First-principles data

According to DFT-r2SCAN, the La-Cu compound LaCu2 [P6/mmm] has a density of 7.13 g/cm³, a ΔE vs. competing phases of -45 meV atom⁻¹, an energy of cohesion of 4.10 eV per atom and a density of states at the Fermi level of 0.58 per eV per atom.

According to HSE (33% exact exchange) defect energies in mass action, AlSb doped to 10^18.5 cm⁻³ with zinc, grown at 530 °C in 10^−3 bar of hydrogen with the anion chemical potential a fraction 0.5 of the way from the anion-poor to the anion-rich limit, and subsequently annealed at 350 °C has a log₁₀(p/cm⁻³) of 18.44, a log₁₀ of the charge carried by compensating defects in e per cm³ of 12.47 and a solute supersaturation Δμ of -0.316 eV.

When SrTe (Fm-3m) is measured, the electron affinity is 2.4 eV (temperature dependence of conductivity and thermionic emission). At the HSE06, with the vacuum from r2SCAN+rVV10 level, CsCl-type strontium telluride(111) surface shows an ionization energy I from DFT-HSE06 of 3.65 eV and an E_vac − E_C (HSE06) of 2.59 eV.

According to HSE06, with the vacuum from r2SCAN+rVV10, the (001) surface of Zn2P2SeS5 [P21/m] (against: water) has an ionization energy I from DFT-HSE06 of 6.44 eV and an E_vac − E_C (HSE06) of 3.40 eV.